compound & symmetry & case & method & remark & result & observed \\
\hline
BaPdO$_{3}$ & C2/m, no. 12 & - & r2SCAN+D3(BJ) & - & average high-frequency dielectric constant 5.365; isotropically averaged refractive index n(λ → ∞) 2.316 & - \\
Co$_{2}$FeAl & Fm-3m, no. 225 & -3.6% axial strain in the [001] direction & MVS & - & net spin moment 1.34 μB per atom & unstrained Co2FeAl (Fm-3m): saturation moment per atom 1.175 μB (polycrystal, 10 K, M-H loop) \\
CdHgTe$_{2}$ & Pmc2$_{1}$, no. 26 & - & DFT (LDA) & - & formation enthalpy -0.24 eV/atom & - \\
trigonal silver fulminate (AgNCO) & - & under an applied pressure of 4 GPa & DFT-r2SCAN & without LO-TO splitting & ω$_{max}$(Γ) 2204 1/cm & - \\
Cd$_{3}$ZnS$_{4}$ & R3m, no. 160 & - & MACE-MPA-0 (machine-learned potential) & - & V/N 24.7 Å³ per atom & - \\
CaZn3O4 & R3m & - & PET-MAD-S 1.6 (machine-learned potential) & - & V/N 13.1 Å³ per atom & - \\
CdHgZnTe$_{3}$ & Cm, no. 8 & - & rev-vdW-DF2 & doubtful: the gap is so narrow that the bands may be crossed or inverted & calculated minimum direct band gap 0.142 eV & - \\
Cd$_{3}$Se$_{2}$Te & C2, no. 5 & - & DFT-r2SCAN & - & V/N 27.5 Å³ per atom & - \\